Crystal & Space group & Case & Method & Remark & Result & measured \\
\hline
Sc2MoO6 & P321 & temperature: 300 & Boltzmann equation in r2SCAN & - & directionally averaged lattice contribution to the thermal conductivity at room temperature (DFT, r2SCAN) 3.05 W m⁻¹ K⁻¹; minimum principal component of κph(300 K) from the BTE at the r²SCAN level 2.90 W m⁻¹ K⁻¹; ratio of maximum to minimum directional lattice thermal conductivity at room temperature from the Boltzmann transport equation with the r2SCAN functional 1.16; r2SCAN average phonon linewidth-to-frequency ratio at room temperature 3.8 %; Wigner coherence term as a fraction of the total lattice thermal conductivity at room temperature (r2SCAN, Boltzmann transport) 24.84 % & - \\
orthorhombic AlCdSbTe & Pmn21, #31 & temperature: 300 & Boltzmann equation in r2SCAN & - & directionally averaged lattice contribution to the thermal conductivity at room temperature (DFT, r2SCAN) 5.56 W m⁻¹ K⁻¹; minimum principal component of κph(300 K) from the BTE at the r²SCAN level 4.32 W m⁻¹ K⁻¹; ratio of maximum to minimum directional lattice thermal conductivity at room temperature from the Boltzmann transport equation with the r2SCAN functional 1.60; mean relative phonon linewidth at room temperature (BTE, r2SCAN) 1.04 %; Wigner coherence term as a fraction of the total lattice thermal conductivity at room temperature (r2SCAN, Boltzmann transport) 0.76 % & - \\
triclinic SnHf3O8 & P1, #1 & temperature: 300 & Boltzmann equation in r2SCAN & - & directionally averaged lattice contribution to the thermal conductivity at room temperature (DFT, r2SCAN) 6.86 W m⁻¹ K⁻¹; minimum principal component of κph(300 K) from the BTE at the r²SCAN level 5.98 W m⁻¹ K⁻¹; ratio of maximum to minimum directional lattice thermal conductivity at room temperature from the Boltzmann transport equation with the r2SCAN functional 1.24; mean relative phonon linewidth at room temperature (BTE, r2SCAN) 1.70 %; Wigner coherence term as a fraction of the total lattice thermal conductivity at room temperature (r2SCAN, Boltzmann transport) 5.00 % & - \\
tetragonal Zn5SeS4 & I-4, #82 & temperature: 300 & Boltzmann equation in r2SCAN & - & directionally averaged lattice contribution to the thermal conductivity at room temperature (DFT, r2SCAN) 23.7 W m⁻¹ K⁻¹; minimum principal component of κph(300 K) from the BTE at the r²SCAN level 23.07 W m⁻¹ K⁻¹; ratio of maximum to minimum directional lattice thermal conductivity at room temperature from the Boltzmann transport equation with the r2SCAN functional 1.04; mean relative phonon linewidth at room temperature (BTE, r2SCAN) 1.56 %; Wigner coherence term as a fraction of the total lattice thermal conductivity at room temperature (r2SCAN, Boltzmann transport) 0.80 % & - \\
LuInO3 & Ibca & temperature: 300 & Boltzmann equation in r2SCAN & - & directionally averaged lattice contribution to the thermal conductivity at room temperature (DFT, r2SCAN) 10.39 W m⁻¹ K⁻¹; minimum principal component of κph(300 K) from the BTE at the r²SCAN level 9.74 W m⁻¹ K⁻¹; ratio of maximum to minimum directional lattice thermal conductivity at room temperature from the Boltzmann transport equation with the r2SCAN functional 1.13; mean relative phonon linewidth at room temperature (BTE, r2SCAN) 1.74 %; Wigner coherence term as a fraction of the total lattice thermal conductivity at room temperature (r2SCAN, Boltzmann transport) 6.23 % & - \\
orthorhombic GaCuTeS & I212121, #24 & temperature: 300 & Boltzmann equation in r2SCAN & - & directionally averaged lattice contribution to the thermal conductivity at room temperature (DFT, r2SCAN) 5.5 W m⁻¹ K⁻¹; minimum principal component of κph(300 K) from the BTE at the r²SCAN level 5.29 W m⁻¹ K⁻¹; ratio of maximum to minimum directional lattice thermal conductivity at room temperature from the Boltzmann transport equation with the r2SCAN functional 1.09; mean relative phonon linewidth at room temperature (BTE, r2SCAN) 2.80 %; Wigner coherence term as a fraction of the total lattice thermal conductivity at room temperature (r2SCAN, Boltzmann transport) 2.02 % & - \\
orthorhombic Zn2CdMgO4 & Pmn21, #31 & temperature: 300 & Boltzmann equation in r2SCAN & - & directionally averaged lattice contribution to the thermal conductivity at room temperature (DFT, r2SCAN) 11.3 W m⁻¹ K⁻¹; minimum principal component of κph(300 K) from the BTE at the r²SCAN level 9.09 W m⁻¹ K⁻¹; ratio of maximum to minimum directional lattice thermal conductivity at room temperature from the Boltzmann transport equation with the r2SCAN functional 1.43; mean relative phonon linewidth at room temperature (BTE, r2SCAN) 1.10 %; Wigner coherence term as a fraction of the total lattice thermal conductivity at room temperature (r2SCAN, Boltzmann transport) 2.00 % & - \\
tetragonal CdCu2SiS4 & I-42m, #121 & temperature: 300 & Boltzmann equation in r2SCAN & - & directionally averaged lattice contribution to the thermal conductivity at room temperature (DFT, r2SCAN) 4.1 W m⁻¹ K⁻¹; minimum principal component of κph(300 K) from the BTE at the r²SCAN level 3.39 W m⁻¹ K⁻¹; ratio of maximum to minimum directional lattice thermal conductivity at room temperature from the Boltzmann transport equation with the r2SCAN functional 1.31; mean relative phonon linewidth at room temperature (BTE, r2SCAN) 3.36 %; Wigner coherence term as a fraction of the total lattice thermal conductivity at room temperature (r2SCAN, Boltzmann transport) 3.37 % & - \\
Ta3O7F & Cmm2 & temperature: 300 & Boltzmann equation in r2SCAN & - & directionally averaged lattice contribution to the thermal conductivity at room temperature (DFT, r2SCAN) 8.08 W m⁻¹ K⁻¹; minimum principal component of κph(300 K) from the BTE at the r²SCAN level 5.73 W m⁻¹ K⁻¹; ratio of maximum to minimum directional lattice thermal conductivity at room temperature from the Boltzmann transport equation with the r2SCAN functional 2.22; mean relative phonon linewidth at room temperature (BTE, r2SCAN) 3.76 %; Wigner coherence term as a fraction of the total lattice thermal conductivity at room temperature (r2SCAN, Boltzmann transport) 8.92 % & - \\
rhombohedral Al6C3N2 & R-3m, #166 & temperature: 300 & Boltzmann equation in r2SCAN & - & directionally averaged lattice contribution to the thermal conductivity at room temperature (DFT, r2SCAN) 24.3 W m⁻¹ K⁻¹; minimum principal component of κph(300 K) from the BTE at the r²SCAN level 22.20 W m⁻¹ K⁻¹; ratio of maximum to minimum directional lattice thermal conductivity at room temperature from the Boltzmann transport equation with the r2SCAN functional 1.15; mean relative phonon linewidth at room temperature (BTE, r2SCAN) 1.26 %; Wigner coherence term as a fraction of the total lattice thermal conductivity at room temperature (r2SCAN, Boltzmann transport) 2.39 % & - \\
orthorhombic CaTiO3 & Pnma & temperature: 300 & Boltzmann equation in r2SCAN & - & directionally averaged lattice contribution to the thermal conductivity at room temperature (DFT, r2SCAN) 3.34 W m⁻¹ K⁻¹; minimum principal component of κph(300 K) from the BTE at the r²SCAN level 3.19 W m⁻¹ K⁻¹; ratio of maximum to minimum directional lattice thermal conductivity at room temperature from the Boltzmann transport equation with the r2SCAN functional 1.14; mean relative phonon linewidth at room temperature (BTE, r2SCAN) 5.86 %; Wigner coherence term as a fraction of the total lattice thermal conductivity at room temperature (r2SCAN, Boltzmann transport) 39.08 % & thermal conductivity = 4.06 W/(m K) (polycrystal, 95.2% dense, 320 K, less the electrons' part, laser flash) \\
ZnMnCr4S8 & F-43m & temperature: 300 & Boltzmann equation in r2SCAN & without scattering by spins & directionally averaged lattice contribution to the thermal conductivity at room temperature (DFT, r2SCAN) 17.31 W m⁻¹ K⁻¹; minimum principal component of κph(300 K) from the BTE at the r²SCAN level 17.31 W m⁻¹ K⁻¹; ratio of maximum to minimum directional lattice thermal conductivity at room temperature from the Boltzmann transport equation with the r2SCAN functional 1.00 & - \\